Simulation summary

When YTaMoW3 [R3m] is calculated with PBE, the V/N is 18.7 Å^3/atom. When rutile HfO2 [P42/mnm] is calculated with PBEsol, the V/N is 12.5 Å^3/atom. Experiment gives HfO2 (P21/c) a volume of 11.53 Å³/atom (diffraction). When the manganese cadmium silicide Mn2CdSi [P4/mmm] is calculated with PBEsol, the V/N is 13.4 Å^3/atom. When Sn2SiGe3 [P3m1] is calculated with PET-OMat-S (machine-learned potential), the V/N is 27.2 Å^3/atom. We ran LDA+U on RbNaTiO3 [C2/c] and found that its V/N is 14.3 Å^3/atom. We ran PBE on InW3 [Fm-3m] and found that its V/N is 17.2 Å^3/atom. When the lanthanum nickel carbide LaNiC2 [Amm2] is calculated with MACE-MPA-0 (machine-learned potential), the V/N is 13.9 Å^3/atom. We ran PBE on In2Sr4PN [Amm2] and found that its V/N is 30.5 Å^3/atom. We ran PBE on Sn2GePb [P3m1] and found that its V/N is 34.9 Å^3/atom. When Re2SiGe [P21] is calculated with PET-OMat-S (machine-learned potential), the V/N is 14.5 Å^3/atom. We ran LDA on GeBi2Te4 [R3m] and found that its V/N is 31.0 Å^3/atom. In the lab, GeBi2Te4 (R-3m) shows a volume of 29.61 Å³/atom (diffraction). When Heusler MnCo2Si [Fm-3m] is calculated with PBEsol, the V/N is 10.7 Å^3/atom. In experiments on it, the volume is 11.09 Å³/atom (diffraction). We ran MACE-MPA-0 (machine-learned potential) on the Ni-Cu compound NiCu4 [C2/m] and found that its V/N is 11.8 Å^3/atom. We ran PBE+D3(BJ) on Cd6SSe2Te3 [Cm] and found that its V/N is 31.4 Å^3/atom. When InBi2SbTeSe5 [Cm] is calculated with PET-OMat-S+D3(BJ) (machine-learned potential), the V/N is 28.3 Å^3/atom. We ran MACE-MPA-0 (machine-learned potential) on rosiaite-type CaSb2O6 and found that its V/N is 13.9 Å^3/atom. In the lab, CaSb2O6 (P-31m) shows a volume of 13.27 Å³/atom (294 K, diffraction). We ran PET-MAD-S 1.6 (machine-learned potential) on Ge4Si [C2/m] and found that its V/N is 22.3 Å^3/atom. When the titanium tantalum vanadium silicide Ti2TaVSi4 [Pmmm] is calculated with PBEsol, the V/N is 14.1 Å^3/atom. We ran PBE on Ag4Li4S3O [Imm2] and found that its V/N is 20.4 Å^3/atom. When Ba2ZrTiO6 [Fm-3m] is calculated with r²SCAN, the V/N is 13.7 Å^3/atom. We ran rVV10 on Sn4SeS7 [P3m1] and found that its V/N is 24.0 Å^3/atom. We ran r²SCAN on the Ta-V-Co-Ni compound Ta2VCo6Ni3 [R3m] (remark: doubtful) and found that its V/N is 11.6 Å^3/atom. We ran PBE+D3(BJ) on the hafnium titanium zirconium sulfide HfTi2ZrS8 [P2/m] and found that its V/N is 19.9 Å^3/atom. We ran SevenNet-l3i5 (machine-learned potential) on Mo4FeCoB4 [P4/m] and found that its V/N is 10.5 Å^3/atom.